Calculated properties

## TaP [P-6m2, hexagonal]
GGA-PBE results
average volume per atom: 16.0 Å^3/atom

## TiO2 [P3_221, trigonal]
Buckingham (force field) results
average volume per atom: 21.4 Å^3/atom
measured: TiO2 (P42/mnm): volume = 10.41 Å³/atom (diffraction)

## IrCo7 [Fmmm]
r²SCAN results
magnetic moment: 1.73 μB per atom

## BaNb2O6 [P4/mmm]
GGA-PBEsol results
average volume per atom: 14.0 Å^3/atom
measured: BaNb2O6 (P21/c): volume = 13.86 Å³/atom (diffraction)